When C$_{14}$O$_3$Sr$_3$ (space group P-1, no. 2) is calculated with r2SCAN+rVV10, the atomic volume is 11.4 Å3/atom.
We ran r2SCAN on La$_2$O$_7$Si$_2$ (space group C2/m, no. 12) and found that its atomic volume is 14.7 Å3/atom. As measured, La2O7Si2 (P-1) has a volume of 13.17 Å³/atom (diffraction).
When Sc15WRu8OsPt7 (space group R3m) is calculated with r2SCAN, the atomic volume is 16.7 Å3/atom.
We ran r2SCAN on BiMg$_8$O$_{40}$RhSn$_{14}$ (space group Pm, no. 6) and found that its atomic volume is 13.0 Å3/atom.
We ran r2SCAN on MoO$_{12}$ReSr$_2$TcTl (space group C2/c, no. 15) and found that its atomic volume is 15.6 Å3/atom.
We ran r2SCAN on K$_2$O$_4$RbV (space group P2$_1$3, no. 198) and found that its atomic volume is 18.1 Å3/atom.
We ran r2SCAN on FeGa$_3$Ni$_8$ (space group Immm, no. 71) and found that its atomic volume is 11.2 Å3/atom.
When AsB$_2$P (space group Pca2$_1$, no. 29) is calculated with r2SCAN, the atomic volume is 12.6 Å3/atom.
When AlNdO$_3$ perovskite (space group R-3c, no. 167) is calculated with HSE06, the atomic volume is 10.6 Å3/atom. Experiment gives it a volume of 10.69 Å³/atom (diffraction).
When Y4V3SiO16 (space group C222) is calculated with r2SCAN+U, the atomic volume is 13.1 Å3/atom.
When Ge$_2$O$_7$Sm$_2$ (space group P4$_1$2$_1$2, no. 92) is calculated with r2SCAN, the atomic volume is 13.8 Å3/atom.
When MgFe5V6O24 (space group P1) is calculated with r2SCAN+U, the atomic volume is 13.0 Å3/atom.